Computed values

At the LDA level, LiAlGe (F-43m, No. 216) shows a V/N of 17.2 Å3/atom. In the lab, it shows a volume of 17.81 Å³/atom (293 K, diffraction). According to mTASK, LiHfIrSi (F-43m) has a me* of 0.44 m0. According to HSE06, VTiCN (R3m, No. 160) (at a pressure of 7.5 GPa) (remark: without LO-TO splitting) has a maximum zone-center phonon frequency (no LO-TO splitting) of 758 1/cm. At the HSE06 level, MgNi2AuN (P4/mmm, No. 123) (remark: without LO-TO splitting) shows a maximum zone-center phonon frequency (no LO-TO splitting) of 692 1/cm. At the PBEsol level, Ga4PAs2Sb (R3m, No. 160) shows a G_Hill of 38.31 GPa, an isotropic Young's modulus in the Voigt–Reuss–Hill (VRH) scheme of 96.22 GPa, an elastic constant C11 of 120.8 GPa, an elastic constant C12 of 42.49 GPa, an elastic constant C13 of 32.37 GPa and an elastic constant C33 of 135.3 GPa. According to r²SCAN+SOC, CaZn2GaSi (I-4m2) (on the lattice of CaZn2AlSi) has a density of states within about 0.2 eV of the Fermi energy of 0.178 states/eV per atom. According to HISS+SOC, IrAgCu2Al4 (P3m1) has a density of states within about 0.2 eV of the Fermi energy of 0.180 states/eV per atom. According to r²SCAN, EuSb2O4I (P4/mmm) has a net spin moment of 0.76 μB/atom. According to LDA, ordered Ta0.2Nb0.8N (P-6m2, No. 187) has a V/N of 10.5 Å3/atom. According to HISS, Pt2Pd (I4/mmm, No. 139) has a V/N of 14.9 Å3/atom. At the r²SCAN level, Ba3Mg2 (P-3m1) shows a ρ(300 K) of 111.5 μΩ cm. At the HISS level, NbNiIrPt (Pmmm, No. 47) shows a lowest optical-branch frequency at the BZ center (negative for an imaginary mode) of 84.89 1/cm. According to PBEsol, TiAu2Sn (P4/mmm, No. 123) has a V/N of 17.8 Å3/atom. At the PBEsol level, Mo2Cu3Ag3 (Amm2, No. 38) shows a density of states within about 0.2 eV of the Fermi energy of 0.868 states/eV per atom, a G_Hill of 46.24 GPa, an isotropic Young's modulus in the Voigt–Reuss–Hill (VRH) scheme of 127.0 GPa, a ν_VRH of 0.373, a polycrystalline longitudinal sound velocity of 4.768 km/s and a vt (polycrystal) of 2.145 km/s. According to MACE-MPA-0 (machine-learned potential), MnCo3Se4 (P-43m) has a V/N of 19.1 Å3/atom. According to LDA, AgHg2GaTe4 (I-42m, No. 121) has a G_Hill of 16.81 GPa, an isotropic Young's modulus in the Voigt–Reuss–Hill (VRH) scheme of 45.34 GPa, an elastic constant C11 of 63.90 GPa, an elastic constant C12 of 43.03 GPa, an elastic constant C13 of 43.13 GPa and an elastic constant C33 of 61.86 GPa. At the r²SCAN level, Y3AgZn3Si2 (P-62m, No. 189) shows a ρ of 5.965 g/cm3, a nearest-neighbor distance averaged over all atoms of 2.740 Å, an a-axis length of 6.848 Å, a unit-cell parameter c of 4.297 Å and a mean distance d_avg of the 9 nearest atoms from the Ag site of 2.791 Å. At the N12 level, Li2AlIrO4 (P2/m, No. 10) shows a calculated electronic band gap of 1.36 eV. At the r²SCAN level, TaIr2Ga (I4/mmm, No. 139) (remark: without LO-TO splitting) shows a maximum zone-center phonon frequency (no LO-TO splitting) of 206 1/cm. According to PBEsol, AgZn2GaS4 (I-42m, No. 121) has a me* of 0.15 m0. According to r²SCAN, orthorhombic-II hafnium oxide (biaxially strained by -2.4% in the (001) plane) has a longest Hf bond length in the first coordination shell of 2.525 Å and a strain perpendicular to the (001) plane of 2.011 %. According to PBEsol, Cr2MoVN4 (P3m1, No. 156) has an incompressibility of 369 GPa. At the PBEsol level, KMg4Sb3 (P4/mmm, No. 123) (remark: doubtful) shows a mean high-frequency relative permittivity of 9.754, an average κL at room temperature of 1.279 W/mK, a phonon thermal conductivity perpendicular to the c-axis at room temperature of 1.745 W/mK, a c-axis phonon thermal conductivity κph at room temperature of 0.347 W/mK, an isotropic average of the lattice thermal conductivity tensor at room temperature in the absence of isotopic disorder of 1.328 W/mK and an isotropically averaged refractive index n(λ → ∞) of 3.123. At the PBEsol level, Zr3Ge3N8 (R-3m, No. 166) shows an isotropically averaged refractive index n(λ → ∞) of 3.067.